We ran r2SCAN+rVV10 with HSE06 band edges on the 2D heterostructure GeI2/In2Se3-oct and found that its conduction-band offset (GeI2 minus In2Se3-oct) is 1.73 eV. When trigonal GaGeO3 (#162) is calculated with HSE06 hybrid DFT (remark: or more), the smallest HSE06-calculated vertical energy difference between the electron band and the next band near the CB edge is 3 eV. We ran r2SCAN+rVV10 on P-3m1 CaI2(0001) on R-3m Al4C3(0001) and found that its work of separation W_sep is 0.244 J/m2, its closest atomic contact across the interface is 3.66 Å and its interfacial dipole energy is -0.160 eV. We ran r2SCAN+rVV10 on a MoO2(010) (P2_1/c)/Li2O(111) (Fm-3m) junction and found that its closest atomic contact across the interface is 2.03 Å and its interfacial dipole energy is 2.05 eV. We ran r2SCAN+rVV10 on a V3Sn(100) (Pm-3n)/SnO2(100) (P4_2/mnm) junction (remark: this method failed a lab check: work of separation) and found that its work of separation W_sep is 3.94 J/m2. When R-3c Ga2O3(0001) on P312 SrGeTeO6(0001) is calculated with r2SCAN+rVV10, the work of separation W_sep is 1.10 J/m2, the closest atomic contact across the interface is 1.96 Å and the interfacial dipole energy is 2.45 eV. When monoclinic ScSe2 (#12) is calculated with r2SCAN meta-GGA, the atomic volume is 24.5 Å3/atom. We ran r2SCAN+rVV10 on a CaO(100) (Fm-3m)/BiO2(11-1) (C2/c) junction and found that its work of separation W_sep is 0.674 J/m2, its closest atomic contact across the interface is 2.35 Å and its interfacial dipole energy is -0.974 eV. When Fd-3m ScNi2(111) on I-42d AgAlSe2(110) is calculated with r2SCAN+rVV10 (remark: this method failed a lab check: work of separation), the work of separation W_sep is 2.00 J/m2. When cubic CsAlO2 (cesium aluminate) (#227) is calculated with r2SCAN meta-GGA, the atomic volume is 16.8 Å3/atom. When it is measured, the volume is 16.60 Å³/atom (diffraction). We ran r2SCAN+rVV10 on a SrS(100) (Fm-3m)/Y3Al5O12(100) (Ia-3d) junction and found that its work of separation W_sep is 0.908 J/m2, its closest atomic contact across the interface is 2.25 Å and its interfacial dipole energy is -0.361 eV. We ran r2SCAN+rVV10 with HSE06 band edges on Pbam Ca2SnO4(010) on P63mc ZnO(0001)A and found that its valence-band offset (Ca2SnO4 minus ZnO) is -0.0790 eV and its conduction-band offset (Ca2SnO4 minus ZnO) is 1.87 eV.